Simulation summary

| formula | space group | experimental value | functional | result |
|---|---|---|---|---|
| BaHfGe2O7 | C2 | - | DFT-r2SCAN | bandgap pressure coefficient α_P 22.7 meV/GPa; calculated band-gap deformation potential dE_g/d ln V -2.35 eV; inverse volume compressibility 104 GPa |
| KYP₄O₁₂ | P2₁, monoclinic | - | DFT-r2SCAN | bandgap pressure coefficient α_P 65.4 meV/GPa; calculated band-gap deformation potential dE_g/d ln V -3.59 eV; calculated V(∂E_g^dir/∂V) -2.98 eV; inverse volume compressibility 54.9 GPa |
| C₂₀H₁₄F₄I₂N₂O₄ | P-1, triclinic | - | r2SCAN+rVV10 | bandgap pressure coefficient α_P -159 meV/GPa; calculated band-gap deformation potential dE_g/d ln V 1.65 eV; calculated V(∂E_g^dir/∂V) 1.62 eV; inverse volume compressibility 10.4 GPa |
| Mg₃CdO₄ (magnesium cadmium oxide) | Pmn2₁, orthorhombic | - | DFT-r2SCAN | bandgap pressure coefficient α_P 22.9 meV/GPa; calculated band-gap deformation potential dE_g/d ln V -2.75 eV; calculated V(∂E_g^dir/∂V) -3.22 eV; inverse volume compressibility 120 GPa |
| W₂O₂Te₃Se₄Cl₈ | Cc, monoclinic | - | r2SCAN+U+rVV10 | bandgap pressure coefficient α_P -211 meV/GPa; calculated band-gap deformation potential dE_g/d ln V 4.20 eV; calculated V(∂E_g^dir/∂V) 4.21 eV; logarithmic derivative of the magnetic moment with respect to volume 0.10; inverse volume compressibility 19.9 GPa |
| β-CuSCN | P6₃mc, hexagonal | - | DFT-r2SCAN | bandgap pressure coefficient α_P -79.5 meV/GPa; calculated band-gap deformation potential dE_g/d ln V 3.58 eV; calculated V(∂E_g^dir/∂V) -2.45 eV; inverse volume compressibility 45.0 GPa |
| anatase HfO₂ | - | HfO2 (PbCl2 type, Pnma): bulk modulus = 340 GPa | DFT-r2SCAN | bandgap pressure coefficient α_P 7.3 meV/GPa; calculated band-gap deformation potential dE_g/d ln V -1.40 eV; calculated V(∂E_g^dir/∂V) -1.95 eV; inverse volume compressibility 193 GPa |
| AgGaO2 | I-42d | AgGaO2 (3-layer polytype, R-3m): bulk modulus = 169 GPa (powder, synchrotron XRD to 9.7 GPa) | DFT-r2SCAN | bandgap pressure coefficient α_P -0.7 meV/GPa; calculated band-gap deformation potential dE_g/d ln V 0.08 eV; calculated V(∂E_g^dir/∂V) -0.33 eV; inverse volume compressibility 110 GPa |
| orthorhombic CsPbCl₃ | Pnma, orthorhombic | bulk modulus = 19 GPa (orthorhombic perovskite, 300 K, high-pressure synchrotron powder XRD) | r2SCAN+rVV10 | bandgap pressure coefficient α_P -79.6 meV/GPa; calculated band-gap deformation potential dE_g/d ln V 1.81 eV; calculated V(∂E_g^dir/∂V) 1.81 eV; inverse volume compressibility 22.8 GPa |
| CeBr₂Cl₂ | P2/c, monoclinic | - | r2SCAN+rVV10 | bandgap pressure coefficient α_P -35.4 meV/GPa; calculated band-gap deformation potential dE_g/d ln V 0.35 eV; calculated V(∂E_g^dir/∂V) 0.35 eV; inverse volume compressibility 10.0 GPa |
| SnSe₅ (tin selenide) | C2/m, monoclinic | - | r2SCAN+rVV10 | bandgap pressure coefficient α_P -122 meV/GPa; calculated band-gap deformation potential dE_g/d ln V 3.37 eV; calculated V(∂E_g^dir/∂V) 1.37 eV; inverse volume compressibility 27.6 GPa |
| ThSiO₄ | P2₁/c, monoclinic | - | DFT-r2SCAN | bandgap pressure coefficient α_P 35.1 meV/GPa; calculated band-gap deformation potential dE_g/d ln V -5.73 eV; calculated V(∂E_g^dir/∂V) -6.32 eV; inverse volume compressibility 163 GPa |
| Al2Se2S | C2/m | - | r2SCAN+rVV10 | bandgap pressure coefficient α_P -64.1 meV/GPa; calculated band-gap deformation potential dE_g/d ln V 1.77 eV; calculated V(∂E_g^dir/∂V) 1.46 eV; inverse volume compressibility 27.6 GPa |
| SrMg₁₄FeO₁₆ (strontium magnesium iron oxide) | Pmmm, orthorhombic | - | r2SCAN+U | bandgap pressure coefficient α_P 35.8 meV/GPa; calculated band-gap deformation potential dE_g/d ln V -5.55 eV; logarithmic derivative of the magnetic moment with respect to volume 0.03; inverse volume compressibility 155 GPa |
| Rb₂NbF₆ (rubidium niobium fluoride) | P-3m1, trigonal | - | DFT-r2SCAN | bandgap pressure coefficient α_P -8.4 meV/GPa; calculated band-gap deformation potential dE_g/d ln V 0.25 eV; calculated V(∂E_g^dir/∂V) 0.10 eV; logarithmic derivative of the magnetic moment with respect to volume 0.04; inverse volume compressibility 30.1 GPa |
| LaAuO (lanthanum gold oxide) | R-3m, rhombohedral | - | DFT-r2SCAN | bandgap pressure coefficient α_P -35.4 meV/GPa; calculated band-gap deformation potential dE_g/d ln V 3.01 eV; calculated V(∂E_g^dir/∂V) 0.53 eV; inverse volume compressibility 85.0 GPa |